monoclinic C6H9N3S2 (P21, monoclinic) (at 1 GPa) was studied in r²SCAN+D3(BJ), where its calculated smallest direct gap equals 2.287 eV.

orthorhombic gallium telluride Ga2Te5 (Cmc21, orthorhombic) (-0.8% uniaxial strain along [100]) was studied in GW (G0W0@r²SCAN), where its calculated smallest direct gap equals 1.537 eV. When Ga2Te5 (I4/m) is measured, the smallest direct gap is 1.36 eV (film, optical absorption corrected for scattering).

orthorhombic H5PCl2 (Imm2, orthorhombic) was studied in HSE06+D3(BJ), where its calculated smallest direct gap equals 6.674 eV.

Within PBE0, zinc-blende SiGe is found to have a calculated smallest direct gap of 3.365 eV.